Computed values

Formula; Symmetry; Case; measured; Method; Remark; Result
LaZrCo2Sn2; P-3m1; -; -; RPA@r²SCAN; -; enthalpy of formation -0.55 eV per atom
Na4AuIBrCl; P2/m; +1.6% uniaxial deformation along [001], cell otherwise fixed; -; r²SCAN+rVV10; -; computed lowest direct bandgap 2.751 eV
monoclinic NbTe2; C2/m; -; band gap = 0 eV (a metal, no gap); optB86b-vdW; -; computed band gap Eg 0.00 eV
Ti6Al2O; Fm-3m; -; -; LDA; without LO-TO splitting; highest-frequency Γ mode without LO–TO splitting 524 cm^-1
Ba2GeS4; P21/m; -; -; HSE; without LO-TO splitting; highest-frequency Γ mode without LO–TO splitting 412 cm^-1
IrC2; Immm; -; -; LDA; -; mean density of states in a window of roughly ±0.4 eV centred on EF 0.344 states/eV per atom
ordered Ge0.5Si0.5O2; P2221; -; -; vdW-DF3-opt1; -; atomic volume 14.7 A^3/atom
Sb2CrO2Se3; I4/mmm; -; -; r²SCAN; -; lowest q = 0 optical phonon frequency ν_opt (minus sign if imaginary) -41.55 cm^-1
MgLa2ZrO6; R3; -; -; HSE; -; "computed lowest direct bandgap 6.237 eV; harmonic mean of the directional hole effective masses 1.214 m_e"
WTa2Al; P42/mmc; -; -; PET-OMAD-S (machine-learned potential); doubtful: the cell is unstable against strain in DFT; "G_Hill 86.28 GPa; Young's modulus (Voigt–Reuss–Hill average) 225.3 GPa; C11 349.8 GPa; C12 108.8 GPa; C13 112.0 GPa; C33 375.5 GPa"
CdRh2Zn; Fm-3m; -; -; HSE; doubtful; average Fermi velocity 7.715 10⁵ m/s
Mg3La; P63/mmc; -; Mg3La (Fm-3m): volume = 26.29 Å³/atom (diffraction); r²SCAN; -; atomic volume 27.6 A^3/atom
MgCoB; P4/nmm; -; -; GGA-PBEsol; -; enthalpy of formation -0.25 eV per atom
BeSiP2; Pna21; -; -; HSE; -; computed band gap Eg 1.86 eV
ordered Cd0.75Zn0.25O; P-43m; (110) biaxial strain, ε = -1%; -; r²SCAN; -; "ΔE vs. the undeformed cell 1.147 meV per atom; average of the two in-plane principal stresses (tension taken as positive) -1.198 GPa"
La2Zn3Hg3Si2; C2; -; -; SevenNet-0 (machine-learned potential); -; "G_Hill 14.85 GPa; Young's modulus (Voigt–Reuss–Hill average) 41.17 GPa; largest normal-mode wavenumber at the simulation cell's Brillouin-zone center 308.9 cm^-1; E_mix (ref. LaZn3Si and LaHg3Si, both I4mm) -4.564 meV per atom; Voigt-Reuss-Hill Poisson ratio ν_VRH 0.386; longitudinal wave velocity of the polycrystalline aggregate 3.045 km/s"
LiC2N2Br; C2/m; -; -; PET-MAD-S 1.6 (machine-learned potential); -; enthalpy of formation 0.07 eV per atom
PbZrP2O8; P-3m1; in the BaZrP2O8 lattice; -; r²SCAN; -; lowest q = 0 optical phonon frequency ν_opt (minus sign if imaginary) -82.29 cm^-1
TiV2TaC4; R3m; -; -; HISS; -; computed band gap Eg 0.00 eV
Na2Cu2SSe; Amm2; -; -; GGA-PBEsol; -; computed band gap Eg 0.75 eV
NaLiAg2HfS4; P-42m; (001) in-plane biaxial strain of +2%, no out-of-plane cell relaxation; -; r²SCAN; -; "ΔE vs. the undeformed cell 4.771 meV per atom; average of the two in-plane principal stresses (tension taken as positive) 1.466 GPa"
Lu8Si5C; I-4; -; -; r²SCAN; -; lowest q = 0 optical phonon frequency ν_opt (minus sign if imaginary) 26.20 cm^-1
IrRhIn2; Fm-3m; -; -; PET-MAD-S 1.6 (machine-learned potential); -; atomic volume 16.7 A^3/atom
Cs2SrCaH6; Fm-3m; -; -; PET-MAD-S 1.6 (machine-learned potential); without LO-TO splitting; highest-frequency Γ mode without LO–TO splitting 1234 cm^-1